alunite (KAl3S2O14H6) / PBE0, Reuss's bound, as under hydrostatic pressure / incompressibility: 47 GPa
rutile-type ZnF2 / revTPSS / incompressibility: 108 GPa [lab value: bulk modulus 105.2 GPa (adiabatic)]
intermetallic CeAl2 in No. 227 / optB88-vdW / incompressibility: 70 GPa [lab value: bulk modulus 69 GPa]
zinc-blende AlAs in F-43m / rev-vdW-DF2 / incompressibility: 69 GPa [lab value: bulk modulus 77 GPa (zincblende)]
Ti3AlC2 (titanium aluminum carbide) in No. 194 / PBEsol, Reuss's bound at 300 K, on the crystal relaxed again in that / incompressibility: 161 GPa [lab value: bulk modulus 165 GPa (295 K)]
CsCl-type CsI / rVV10 / incompressibility: 15 GPa [lab value: bulk modulus 12.6 GPa (adiabatic)]
delafossite PdCoO2 / BEEF-vdW / incompressibility: 184 GPa [lab value: bulk modulus 224 GPa (3-layer polytype, powder, high-pressure XRD to 10 GPa)]
benitoite (TiBaSi3O9) / PBE0 / incompressibility: 120 GPa [lab value: bulk modulus 117.9 GPa (benitoite, low-pressure hexagonal, single crystal, single-crystal X-ray diffraction compression)]
chalcopyrite InCuTe2 / AM05 / incompressibility: 48 GPa [lab value: bulk modulus 45.4 GPa]
TbVO4 (terbium vanadium oxide) in No. 141 / vdW-DF2 / incompressibility: 124 GPa [lab value: bulk modulus 122 GPa (zircon, powder, 300 K, high-pressure synchrotron XRD)]
scheelite-type MoCaO4 in No. 88, based on the r2SCAN crystal structure / RPA / incompressibility: 79 GPa [lab value: bulk modulus 80.5 GPa (single crystal, 298 K, Reuss value from single-crystal elastic constants)]
Mo in Im-3m / PET-MAD, Reuss's bound at 300 K, on a structure that the potential relaxed and DFT didn't / incompressibility: 176 GPa [lab value: bulk modulus 261 GPa (293 K)]
aragonite-type SrCO3 / PBE+D3 / incompressibility: 61 GPa [lab value: bulk modulus 59 GPa (strontianite (aragonite type), single crystal, 298 K, adiabatic, aggregate from single-crystal stiffnesses, Brillouin spectroscopy)]
scheelite-type WPbO4 in No. 88 / vdW-DF2 / incompressibility: 66 GPa [lab value: bulk modulus 64 GPa (scheelite, 298 K, isothermal, K' fixed at 4, high-pressure X-ray diffraction)]
dolomite CaMg(CO3)2 in R-3 / vdW-DF2 / incompressibility: 91 GPa [lab value: bulk modulus 94.9 GPa (dolomite, isotropic polycrystal average)]
magnesite (MgCO3) in No. 167 / optB88-vdW / incompressibility: 112 GPa [lab value: bulk modulus 108 GPa (calcite-type rhombohedral, 300 K, powder XRD in diamond-anvil cell)]
cubic Laves phase Al2Ca / BEEF-vdW / incompressibility: 57 GPa [lab value: bulk modulus 47 GPa]
antiferroelectric KCN / r2SCAN+rVV10 / incompressibility: 19 GPa [lab value: KCN (cubic, Fm-3m): bulk modulus 14.3 GPa (single crystal, 298 K, derived from single-crystal elastic constants)]
KCl (potassium chloride) / vdW-DF2 / incompressibility: 20 GPa [lab value: bulk modulus 17.35 GPa (295 K, isothermal)]
InZr2C MAX phase in No. 194 / BLYP / incompressibility: 107 GPa [lab value: bulk modulus 127 GPa (MAX phase)]
rock-salt CaTe in Fm-3m / DFT-LDA / incompressibility: 44 GPa [lab value: bulk modulus 41.8 GPa (high-pressure X-ray diffraction)]
FeCr2O4 (iron chromium oxide) in No. 227 / r2SCAN0 / incompressibility: 208 GPa [lab value: bulk modulus 184.8 GPa (normal spinel, literature compression study)]
O'3-NiNaO2 in No. 12 / r2SCAN, Reuss's bound, as under hydrostatic pressure / incompressibility: 128 GPa [lab value: bulk modulus 119.6 GPa (monoclinic Jahn-Teller distorted layered, 290 K, high-pressure neutron powder diffraction)]
galenobismutite (Bi2PbS4) / revPBE (remark: it relaxed far from the starting structure) / incompressibility: 22 GPa [lab value: bulk modulus 51 GPa (galenobismutite, single crystal, third-order Birch-Murnaghan fit to 20.9 GPa, X-ray diffraction under pressure)]
rock-salt YbP / OFR2 / incompressibility: 79 GPa [lab value: bulk modulus 104 GPa (295 K, synchrotron powder X-ray diffraction under pressure)]
cubic TiBaO3 in No. 221 / revPBE / incompressibility: 153 GPa [lab value: bulk modulus 200 GPa (cubic perovskite)]
rock-salt SrSe / GGA-PBE / incompressibility: 41 GPa [lab value: bulk modulus 45.2 GPa (powder)]
C15 Cr2Nb in No. 227 / LAK / incompressibility: 112 GPa [lab value: bulk modulus 229.4 GPa (experiment quoted from Chu et al. 1995)]
AlNb4C3 MAX phase / r2SCAN meta-GGA / incompressibility: 226 GPa
Mn2Al3Si3O14H3 in No. 11 / r2SCAN0 / incompressibility: 151 GPa
skutterudite IrAs3 / MS2 / incompressibility: 147 GPa [lab value: bulk modulus 150 GPa (skutterudite)]
CaB6 in Pm-3m / rev-vdW-DF2 / incompressibility: 153 GPa [lab value: bulk modulus 170 GPa (powder, synchrotron XRD in a diamond anvil cell at room temperature)]